Simulation summary

formula	symmetry	system	method	remark	result	measured
Si3H	-	sheet	vdW-DF2	-	valence band maximum below the vacuum level 5.13 eV	-
TiMoN2	P-6	Nb substituting for Mo (site 1 of 3), 16.7% Nb	r2SCAN	-	density of states N(E) averaged over approximately E_F ± 0.4 eV 0.159 states/eV per atom	-
rhombohedral graphite (C)	-	-	LDA	doubtful: the k-mesh, or the interpolation on it, may be too coarse	volume per atom 8.4 Å³/atom	volume = 8.74 Å³/atom (diffraction)
hexagonal TiS	P-6m2	(11-20) face, 11.3 Å film	PBEsol	-	electron work function 3.62 eV	-
OsGa3	P42/mnm	(001) surface, 16.9 Å film	r2SCAN	-	electron work function 4.74 eV	-
orthorhombic Ti2GeO6	C222	-	MACE-MPA-0 (machine-learned potential)	-	volume per atom 19.2 Å³/atom	-
AgInS2	Pna21	(010) surface, 12.3 Å film	HSE06@PBE	-	valence band maximum below the vacuum level 6.59 eV	-
GaNb4Se8	F-43m	(001) surface, 5.2 Å film	PBEsol	-	mean nearest-neighbor separation 2.511 angstrom; film thickness measured between the outermost atomic centers 3.372 angstrom; minimum nearest-neighbour distance 2.463 angstrom	-
monoclinic GaAl2BP4	Pm	-	PBE	-	volume per atom 18.4 Å³/atom	-
A-type La2O3	-	(0001) face, 18.1 Å film	PBE	-	surface energy σ 0.67 J/m2	-
orthorhombic Sn3Se2Te	Immm	(100) face, 4.4 Å film	PBEsol	doubtful: it includes the strain energy of another functional's geometry	surface energy σ 0.31 J/m2	-
monoclinic ScInAlN3	Cc	-	r2SCAN	-	electron effective mass m* 0.44 mₑ	-
rhombohedral KLuF4	R-3m	neutral lutetium vacancy (VLu), 24-atom cell, from the pure elements	PBEsol	doubtful	E_f 17.67 eV	-
hexagonal ordered PdTe0.5Se0.5	P-6m2	-	r2SCAN	doubtful: it includes the strain energy of another functional's geometry	ΔE_mix vs. P63/mmc PdSe and P63/mmc PdTe 8.768 meV/atom	-
tetragonal ordered GaP0.8Sb0.2	I-4m2	(100) face, 7.9 Å film	PBEsol	-	surface energy σ 0.74 J/m2	-
cubic ordered Ba0.5Sr0.5ZrO3	Fm-3m	-	RPBE	-	volume per atom 15.2 Å³/atom	-
tetragonal ordered Ge0.9Si0.1	I-4m2	substitutional aluminum impurity at the germanium site (AlGe) (site 2 of 5), 1 in 27	GFN1-xTB (tight binding)	-	computed energy of the lowest unoccupied state relative to the highest occupied state 0.000 eV	-
SrCa3O4	R-3m	-	PBE	-	electron effective mass m* 0.54 mₑ	-
NaCl-type ScS	-	(110) face, 7.3 Å film	PBE	-	density of states N(E) averaged over approximately E_F ± 0.2 eV 0.556 states/eV per atom	-
trigonal Al6As5P	P31m	-	PBE	-	mean electronic dielectric constant ε_∞ 9.248	-
monoclinic HfTaNb4N6	Pm	-	PBE	-	density of states N(E) averaged over approximately E_F ± 0.4 eV 0.283 states/eV per atom	-
trigonal SrBiSbO6	P312	-	HSEsol	-	computed bandgap energy 3.17 eV	-
rutile-type ZrO2	P42/mnm	(001) face, 8.1 Å film	r2SCAN	-	surface energy σ 2.06 J/m2	ZrO2 (monoclinic, P21/c): mean surface energy = 1.9 J/m² (surface enthalpy, derived from calorimetric data)
orthorhombic ordered GaP0.25As0.5Sb0.25	Pmm2	-	PBEsol	doubtful: the gap is so narrow that the bands may be inverted	directionally averaged hole effective mass (harmonic mean) 0.057 mₑ	-